Q: What does r²SCAN give for Ba6Al2O9 (space group I4/m)?
A: The computed bandgap is 3.0 eV.

Measurements on MnO2 (P42/mnm) find an ordered moment of 2.34 μB (rutile, for Mn, neutron scattering).
Q: What does r2SCAN+rVV10 give for beta-MnO2 (space group P42/mnm)?
A: The highest magnetic moment on any atom is 2.38 μ_B, the magnetization is 0.00 T and the ferromagnetic stabilization energy relative to the lowest competing magnetic order is -61.4 meV per magnetic atom.

Task: estimate the r2SCAN+rVV10 result for AsMnZr (space group Pnma).
Answer: magnetic moment per atom 0.0 μ_B/atom

Q: What does r²SCAN give for As₂BaO₈Pt (space group C2/m)?
A: The minimum energy spacing between the highest and second-highest valence bands near the band edge is 0.84 eV, the minimum eigenvalue of the hole effective-mass tensor is 1.41 m₀, the absolute VBM offset between spin channels is 0.00 eV and the splitting between the top two valence bands at the VBM is 1.33 eV.

Q: What does r2SCAN+rVV10 give for chalcopyrite CdSb₂Si?
A: The modulus of rigidity is 26 GPa and the modulus of elasticity in tension is 67 GPa.

Task: estimate the r²SCAN result for Mo₇SnW₂₄ (space group Fm-3m).
Answer: modulus of rigidity 149 GPa and modulus of elasticity in tension 384 GPa

Q: What does r2SCAN+rVV10 give for MnRh2Se4 (space group C2/m)?
A: The atomic volume is 19 Å^3/atom.

Task: estimate the r²SCAN result for Cd₃O₅Si (space group P4/nmm).
Answer: ε_∞ (r2SCAN) 4.02

Q: What does r²SCAN give for Co₂Ni₇ (space group P-31m)?
A: The spin polarization of the current (negative for minority spin) is 70 %, the smallest principal value of the plasma frequency tensor is 6.00 eV, the maximum plasma frequency over all directions is 6.48 eV, the product of bulk resistivity and electron mean free path is 7.5 10⁻¹⁶ Ω m², the resistivity times electron mean free path along the axis where the product is smallest is 6.8 10⁻¹⁶ Ω m² and the product of bulk resistivity and mean free path along the least favourable axis is 9.8 10⁻¹⁶ Ω m².

Q: What does the study of adsorption in the RPA (on RPBE's orbitals and r2SCAN's structures) give for Bi₆O₁₂Te(11-20) surface (space group R-3) (sites: 1)?
A: The H adsorption energy (RPA) is 0.42 eV.

Q: What does r²SCAN give for CuDy₂Ge₄O₁₂ (space group P-1)?
A: The modulus of rigidity is 44 GPa and the modulus of elasticity in tension is 116 GPa.

Task: estimate the the study of doping limits (r2SCAN+rVV10, against HSE06's band edges) result for luzonite AsCu₃S₄.
Answer: CBM energy minus n-type Fermi-level pinning energy 0.07 eV and Fermi-level limit for hole doping, measured upward from the top of the valence band -1.09 eV

Q: What does r2SCAN+rVV10 give for CuNdS₃Sr (space group Pnma)?
A: The E_form is -1.9 eV atom⁻¹.

Task: estimate the BEEF-vdW, on RPBE's structures result for Al₇Ni₃(111) surface (space group Im-3m).
Answer: E_ads(H) from BEEF-vdW -0.33 eV, BEEF-vdW-computed energy of adsorption for CO -1.48 eV and hydrogen adsorption energy minus CO adsorption energy calculated with the BEEF-vdW functional 1.16 eV

Task: estimate the r2SCAN, against HSE06's band edges result for interstitial H (Hᵢ) in LiO₄PRb₂ (space group Cmc2₁).
Answer: donor depth below E_c 2.34 eV, deepest defect transition level, from the nearer of the VBM and CBM 2.34 eV, acceptor level position above E_v 4.01 eV and formation energy of H_i⁺ at the VBM relative to H₂ gas -1.13 eV

Q: What does r2SCAN+rVV10 give for C₆N₁₆(0001) surface (space group P6₃/m)?
A: The ionization energy is 6.5 eV.